DD-RSH-CAM run on orthorhombic CaRbCsBrI3 (Imm2) finished: computed min. direct gap = 6.469 eV
vdW-DF-cx run on HfCl4 (I-42m) finished: cell volume per atom = 31 A^3/atom [experimental value: HfCl4 (P2/c): volume = 27.35 Å³/atom (diffraction)]
r2SCANh run on rhombohedral TiLa2PbO6 (R-3) finished: computed E_g = 3.0 eV
r2SCAN run on rhombohedral AlZnCuCa (R3m) finished: cell length a = 4.260 angstrom, c lattice constant = 15.31 angstrom, calculated density = 4.059 g/cm^3, average nearest-neighbour interatomic distance = 2.600 angstrom
PBEsol run on KNaLi2Se2 (P4mm) (remark: doubtful) finished: harmonic mean of the directional hole effective masses = 0.678 m0
HSE06 run on orthorhombic RbLi2PSe2S2 (Fmm2) (remark: doubtful: it includes the strain energy of another functional's geometry) finished: enthalpy of mixing ΔH_mix from the I-42m end members Li2RbPS4 and Li2RbPSe4 = 4.796 meV/atom
PBEsol run on hexagonal indium(III) phosphide (P6_3/mmc), at 2 GPa (remark: without LO-TO splitting) finished: highest optical phonon frequency at Γ = 257 cm⁻¹ [experimental value: InP (zinc blende (B3), F-43m) at ambient pressure: highest zone-centre phonon = 306.9 cm⁻¹ (confocal micro-Raman)]
SCAN+rVV10 run on orthorhombic WMoGe4 (Cmmm), at 6 GPa finished: average DOS within approximately ±0.2 eV of the Fermi level = 0.148 states/eV per atom
r2SCAN run on trigonal MgKPCl6 (P312), +2.4% biaxial strain in the (10-10) plane finished: c lattice constant = 7.120 angstrom, calculated density = 2.015 g/cm^3, average nearest-neighbour interatomic distance = 2.483 angstrom, shortest P nearest-neighbour distance = 2.306 angstrom, maximum distance from P to its first-shell neighbors = 2.580 angstrom, (10-10) out-of-plane strain = -1.758 %
LAK run on orthorhombic Al2AgCuNi4 (Cmmm) finished: average DOS within approximately ±0.4 eV of the Fermi level = 0.396 states/eV per atom
HSE06 run on monoclinic In3ZrHf2Mg6 (C2/m), at 2 GPa finished: average DOS within approximately ±0.4 eV of the Fermi level = 0.350 states/eV per atom
v2-sregTM run on tetragonal Ca2RbCsSb2 (P4mm) (remark: doubtful) finished: average electron effective mass = 0.26 m0
MS-B86bl run on tetragonal AlGa2Zr (P4/mmm) (remark: doubtful) finished: mean carrier speed at the Fermi energy = 6.942 10⁵ m/s
HSE06 run on Ba2SnO4 (P21/m) finished: average distance between Sn and its 4 nearest neighbours = 1.955 angstrom
PET-MAD-S 1.6+D3(BJ) (machine-learned potential) run on CdGaAlSTe3 (P1) finished: incompressibility = 35 GPa
LDA run on Sc3SeS (P2/m), on the lattice of In3SeS finished: average DOS within approximately ±0.2 eV of the Fermi level = 0.865 states/eV per atom
HSE03 run on tetragonal Nb4TiTaSi4 (P4/m) finished: average DOS within approximately ±0.4 eV of the Fermi level = 0.411 states/eV per atom
PBEsol run on KRbAg2O4 (Amm2), at 7.5 GPa finished: cell volume per atom = 15 A^3/atom
r2SCAN run on orthorhombic Cu3SrO4 (Cmmm) finished: maximum distance from Sr to its first-shell neighbors = 2.639 angstrom
r2SCAN+D3(BJ) run on triclinic Mg2AsP7 (P1), +1% biaxial strain in the (001) plane finished: computed min. direct gap = 0.785 eV
PET-OMAD-S (machine-learned potential) run on cubic PdZrSi (F-43m) finished: isotropic aggregate V_P = 5.540 km/s, speed of sound (shear waves, polycrystal) = 2.792 km/s, Debye temperature from elastic constants = 353.8 K
rVV10 run on rhombohedral Sr2TeI2 (R-3m) (remark: without LO-TO splitting) finished: highest optical phonon frequency at Γ = 150 cm⁻¹
LDA run on monoclinic Pb3CdSSeTe2 (Cm) finished: average electron effective mass = 0.17 m0
PBEsol run on monoclinic Hg2Tl2RbCsS4 (P2), +0.5% biaxial strain in the (001) plane finished: strain energy per atom = 0.082 meV/atom, mean in-plane normal stress in the tension-positive convention = 0.079 GPa
HSE06 run on monoclinic LaSr2SbO6 (C2/m) finished: computed E_g = 5.5 eV
PBEsol run on tetragonal Al3AuRu2 (P4/mmm) finished: cell volume per atom = 14 A^3/atom
SevenNet-0 (machine-learned potential) run on Ba2ZnSbO6 (Fm-3m) finished: cell volume per atom = 14 A^3/atom
LDA run on cubic IrNaCs2Cl6 (Fm-3m) finished: harmonic mean of the directional hole effective masses = 2.625 m0
CAM-B3LYP+SOC run on monoclinic InK2I5 (C2) finished: cell volume per atom = 53 A^3/atom
r2SCAN+D3(BJ) run on triclinic HfTeSe2S2 (P-1) finished: cell volume per atom = 25 A^3/atom
MACE-MPA-0+D3(BJ) (machine-learned potential) run on BeZn5SSe5 (Pm) finished: lowest optical-branch frequency at the BZ center (negative for an imaginary mode) = 48.10 cm⁻¹
RPA@r2SCAN run on cubic AuKTe (F-43m) (remark: doubtful: it includes the strain energy of another functional's geometry) finished: ΔH_f = -0.4 eV/atom